DFT (r2SCAN) run on CaGdPt4(100) surface (F-43m) finished: electron work function = 3.37 eV
DFT (r2SCAN) run on KScGe2O6 (C2/c) finished: calculated Kane energy EP of the lowest direct interband transition = 0.40 eV
DFT (r2SCAN) run on Ti5CN4 (R-3m) finished: cell volume per atom = 9.6 Å³ per atom
hybrid DFT (HSE06) run on ZnCrF6 (R-3) (remark: relaxed again to a volume 8% larger than its try's) finished: HSE06 frequency of the strongest IR mode = 575 cm-1, IR intensity of the strongest mode (HSE06) = 1716 km/mol per formula unit, total IR intensity per unit volume (HSE06) = 32.97 km/mol per Å³, HSE06 intensity of the strongest IR band as a share of the total IR intensity = 50 %, maximum phonon frequency ω_max at Γ (HSE06, no NAC) = 669 cm-1
DFT (r2SCAN) run on La6Ga11TaO28 (C2) finished: bulk elastic modulus = 138 GPa
DFT (r2SCAN) run on TiNiZn3 (P4/nmm) finished: magnetic moment per atom = 0.00 μ_B/atom
DFT (r2SCAN) run on Cu2MgSiSe4 (I-42m) finished: bulk elastic modulus = 67 GPa
r2SCAN, for the best-conducting or the mean polarisation run on Ti5In2Sb (I4/mcm), wavelength: 633, thickness: 10 (remark: above a zero of ε1 at 0.45 eV that is too damped to count) finished: lowest plasmon resonance energy (max-conductivity or avg. polarization) = 15.46 eV
r2SCAN+rVV10 run on Sb3Te2S2(100) surface (C2/m) (remark: perhaps lowered by a distortion) finished: surface formation energy = 0.21 J m-2
Boltzmann equation in r2SCAN run on GdScO3 (Pnma) (remark: without scattering by spins) finished: lattice thermal conductivity anisotropy ratio κ_max/κ_min at 300 K (BTE, r2SCAN) = 1.17, minimum principal component of κph(300 K) from the BTE at the r²SCAN level = 3.78 W/(m·K), orientationally averaged κ_lat at 300 K from r2SCAN = 4.11 W/(m·K); vs lab value: thermal conductivity = 3.5 W/(m K) (350 K, 3-omega)
r2SCAN+rVV10 run on PdPS (Pbcn) finished: magnetic moment per atom = 0.00 μ_B/atom
r2SCAN+rVV10 run on Co3AuSb12 (R-3) finished: ΔHf = -0.07 eV per atom